Simulation summary

Formula, Space group, System, Functional, Remark, Result, experiment
rutile OsO₂, -, under biaxial strain of +1% in the (001) plane, PBEsol, -, electrical resistivity at 300 K 39.9 μΩ cm, unstrained OsO2 (P42/mnm): resistivity 15 μΩ cm (295 K)
ordered CsI₀.₅Cl₀.₅, No. 123, -, PBE, -, Hill-averaged shear modulus GH 8.63 GPa; isotropic Young's modulus in the Voigt–Reuss–Hill (VRH) scheme 22.11 GPa; Poisson's ratio (Hill) 0.281; longitudinal sound velocity vl (polycrystalline) 2.590 km/s; aggregate shear-wave velocity VS 1.429 km/s; Debye temperature ΘD from the average sound velocity 136.3 K, -
ordered Mg₀.₅Zn₀.₅O, No. 187, under biaxial strain of +2% in the (0001) plane, LDA, -, energy relative to the unstrained structure 6.467 meV per atom; avg. in-plane stress (+ = tension) 4.643 GPa, -
ordered Ga₀.₅Al₀.₅P, No. 156, -, PBE+D3(BJ)+SOC, -, harmonic average of the effective mass of holes over crystal directions 0.372 m_e, -
PbRb₂Cl₆, No. 225, -, MACE-MPA-0 (machine-learned potential), -, formation energy per atom -1.44 eV atom⁻¹, "formation enthalpy -1.489 eV/atom (single crystal, 298 K)"
Mg3ScB8, P6/mmm, -, PBEsol, -, ρ 2.963 g/cm³; average nearest-neighbour interatomic distance 2.001 Å; cell parameter a 6.148 Å; c-axis length 3.499 Å; average distance d_avg from Mg to the 12 nearest atoms 2.488 Å; average distance d_avg from Sc to the 12 nearest atoms 2.505 Å, -
hcp Mg, P63/mmc, "+4.5% biaxial strain in the (10-10) plane, other dimensions held", PET-OMAD-S (machine-learned potential), without LO-TO splitting, maximum zone-center phonon frequency (no LO-TO splitting) 208 cm^-1, "unstrained Mg (hcp, P63/mmc): highest zone-centre phonon 7.23 THz (290 K, Γ3+ mode, from force-constant fit to measured phonon data)"
ordered In₀.₅Al₀.₅Sb, No. 156, -, RPBE, -, harmonic average of the effective mass of holes over crystal directions 0.110 m_e, -
NaCl-type NaBr, -, under biaxial strain of -1.5% in the (110) plane, r2SCAN, -, ρ 3.346 g/cm³; average nearest-neighbour interatomic distance 2.921 Å; shortest Br nearest-neighbour distance 2.921 Å; longest center-to-vertex distance in the Br coordination polyhedron 2.957 Å, "unstrained NaBr (Fm-3m): density 3.2 g/cm³ (single crystal, 293 K)"
zinc-blende CdTe, No. 216, under biaxial strain of +1% in the (001) plane, LAK, without LO-TO splitting, maximum zone-center phonon frequency (no LO-TO splitting) 129 cm^-1, unstrained CdTe (F-43m): highest zone-centre phonon 141 cm⁻¹ (Raman scattering)
InSb-I, -, P = 2 GPa, PET-OMAD-S (machine-learned potential), -, bulk elastic modulus 47 GPa, "InSb (F-43m) at ambient pressure: bulk modulus 46.9 GPa (298 K, from single-crystal elastic constants)"
PdTiSi, No. 129, -, PW91, -, theoretical energy gap 0.00 eV, -
antifluorite K₂Te, -, under biaxial strain of +2% in the (001) plane, PBEsol, -, Hill-averaged shear modulus GH 6.84 GPa; isotropic Young's modulus in the Voigt–Reuss–Hill (VRH) scheme 17.44 GPa; energy relative to the unstrained structure 2.418 meV per atom; avg. in-plane stress (+ = tension) 0.513 GPa; Poisson's ratio (Hill) 0.275, -
ZrAl2, P6/mmm, -, r2SCAN, doubtful, density of states within about 0.2 eV of the Fermi energy 0.353 states/eV per atom, -
Nb₂TiN₃, No. 187, -, MACE-MPA-0 (machine-learned potential), -, Hill-averaged shear modulus GH 144.3 GPa; isotropic Young's modulus in the Voigt–Reuss–Hill (VRH) scheme 380.3 GPa; elastic modulus C11 601.6 GPa; elastic modulus C12 216.0 GPa; elastic modulus C13 193.1 GPa; elastic modulus C33 719.9 GPa, -
wurtzite BAs, -, -, RPBE+D3, -, theoretical energy gap 1.27 eV, "BAs (zincblende, F-43m): band gap 1.82 eV"
NbSiAs, P4/nmm, -, PBEsol, doubtful, electrical resistivity at 300 K 38.9 μΩ cm, resistivity 410 μΩ cm (300 K)
MgO, Fm-3m, -2.4% biaxial strain in the (111) plane, rigid-ion Morse (force field), -, energy relative to the unstrained structure 12.54 meV per atom; avg. in-plane stress (+ = tension) -9.143 GPa, -
PdSr₂Se₃, No. 71, -, SevenNet-l3i5 (machine-learned potential), -, volume 27.9 Å3/atom, -
rock-salt LiCl, Fm-3m, -, PBEsol, -, ρ 2.170 g/cm³; average nearest-neighbour interatomic distance 2.531 Å; cell parameter a 5.063 Å; Cl-site bond length averaged over the 6 nearest neighbours 2.531 Å, "density 2.07 g/cm³ (rock-salt), a = 5.14 Å (cubic, 298 K, asymmetric X-ray film method)"
MoWSi, No. 216, lattice parameters set to WRuSi values, PBEsol, -, wavenumber of the lowest-lying optical phonon at the Brillouin zone centre (negative if imaginary) 215.7 cm^-1, -
Ti₂CSn MAX phase, -, -, vdW-DF-C09, -, density of states within about 0.2 eV of the Fermi energy 0.441 states/eV per atom, -
Nb₃Sb, No. 223, P = 3 GPa, PBEsol, doubtful, electrical resistivity at 300 K 57.9 μΩ cm, "Nb3Sb (Pm-3n) at ambient pressure: resistivity 72 μΩ cm (single crystal, 300 K, four-probe ac)"
B2 W₀.₅Mo₀.₅, -, -, EAM (force field), without LO-TO splitting, maximum zone-center phonon frequency (no LO-TO splitting) 196 cm^-1, -